Computed values

formula	space group	case	method	remark	calculated VBM–CBM gap [eV]	measured
YInSe2	#166	-	r2SCAN0	-	2.1	-
Ga2GeSe	#122	-	DFT-HSE06	-	1.2	-
diiron carbide	#140	with the lattice vectors of Fe2B	DFT-r2SCAN	-	0.0	-
H4NI	P4/nmm	-	rVV10	-	3.4	-
CsKAuP	#11	external pressure of 2 GPa	B3LYP	-	1.8	-
NaHSe	Amm2	-	DFT-HSE06	-	2.9	-
L12 PtNi3	-	biaxial ε∥ = +1%, (001) plane	DFT-PBEsol	-	0.0	-
SrBi2HfO6	#146	external pressure of 4 GPa	DFT-r2SCAN	-	3.5	-
Sr2CdAsSb	#36	biaxial ε∥ = +1.5%, (010) plane	DFT-HSE06	-	0.9	-
SrPbN2	#122	-	evGW0@PBEsol	-	0.9	-
ScGaAlN3	P3m1	-	vdW-DF-C09	-	1.4	-
chlorine	#64	external pressure of 4 GPa	HSE06+D3	-	4.2	-
ordered WSe1.5Te0.5	#156	biaxial ε∥ = +3%, (0001) plane	M06-SX	-	0.8	-
TiIrZnAl	#216	-2% strain applied along the [111] axis	DFT-HSE06	-	0.7	-
BaLuPd2P2	P-3m1	on the lattice of BaLaPd2P2	revTPSS	-	0.0	-
WMoPt2	Pmmm	-	HISS	-	0.0	-
NbCrN	#129	-2% strain applied along the [001] axis	r2SCAN+SOC	-	0.0	-
SrAg2Ga	R-3m	+0.8% uniaxial strain along [1-100]	DFT-r2SCAN	-	0.0	-
YCu3Ge	P4mm	on the lattice of YPt3Ge	GAM	-	0.0	-
gold(III) bromide	#2	external pressure of 4.5 GPa	PBEsol+D3(BJ)	-	0.2	-
ordered Mg0.5Cd0.5S0.5Se0.5	#156	biaxial ε∥ = +3%, (0001) plane	GW (G₀W₀@r2SCAN)	-	2.6	-
ordered Mg0.2Zn0.8Se0.8Te0.2	#44	with the lattice vectors of CdZn4Se4Te	DFT-HSE06	-	2.0	-
ordered MgGe2S1.5Se1.5	#8	-	rev-vdW-DF2	-	0.7	-
Pb6SSe3Te2	#25	-	DFT-PBEsol	doubtful: the gap is so narrow that the bands may be crossed or inverted	0.1	-
YAuS2	C2/m	on the lattice of YAuSe2	evGW0@PBEsol	-	3.2	-
Ga2BP3	#36	-0.75% strain applied along the [010] axis	LC-ωPBE	-	6.2	-
MgTaAu2	#139	with the lattice vectors of MgTaIr2	vdW-DF-cx	-	0.0	-
ordered MgSn0.75Ge0.25N2	#1	-	DFT-HSE06	-	2.6	-
BaLuO6I	#149	biaxial ε∥ = +2%, (0001) plane	DD-r2SCANH+SOC	-	5.8	-
TiSi2-type RuAl2	-	-	HISS	-	0.8	band gap 0.3 eV (polycrystal, 95% dense, Arrhenius fit of resistivity above 500 K)
In4Al3P6Sb	Cm	+4.5% shear strain between [001] and [010]	DFT-HSE06	-	1.7	-
In3Ga3Sb2As4	#8	-	HSE12	-	0.6	-